{"compound": "α-SnO", "space_group": "P4/nmm", "method": "PBE+D3(BJ)", "volume [Å³ per atom]": 17.5, "measured": "volume = 17.46 Å³/atom (diffraction)"}
{"compound": "Ge3Hf3N8", "space_group": "P-6", "system": "-1% biaxial strain in the (0001) plane", "method": "DFT (PBEsol)", "volume [Å³ per atom]": 14.4}
{"compound": "Ga2TeSe", "space_group": "R3m", "system": "-1.2% biaxial strain in the (0001) plane", "method": "rev-vdW-DF2", "volume [Å³ per atom]": 27.4}
{"compound": "Ta3Mo3N4", "space_group": "P4mm", "system": "+1% uniaxial strain along [110]", "method": "DFT (r2SCAN)", "volume [Å³ per atom]": 11.6}